Within HSE03, BaMnSb2 [I4/mmm, No. 139] is found to have a largest atomic spin magnetic moment of 4.221 μ_B. Experiment gives it an ordered moment of 3.95 μB (for Mn, at 4 K, by neutron diffraction, on a single crystal).
TiNbGe2 [Cmmm] was studied in PW91 (remark: doubtful: it includes the strain energy of another functional's geometry), where its formation enthalpy equals -0.33 eV/atom.
Ge6SiO8 [P63mc, No. 186] was studied in SevenNet-l3i5 (machine-learned potential), where its V/N equals 17.1 A^3/atom.
ordered Ta0.5Nb0.5C [P4/mmm, No. 123] was studied in PET-MAD-S 1.6 (machine-learned potential), where its elastic modulus C44 equals 86.13 GPa, its Poisson's ratio (Hill) equals 0.260, its longitudinal sound velocity v_l (polycrystalline) equals 6.121 km s⁻¹, its isotropic aggregate V_S equals 3.485 km s⁻¹ and its θ_D from the mean sound velocity equals 515.4 K.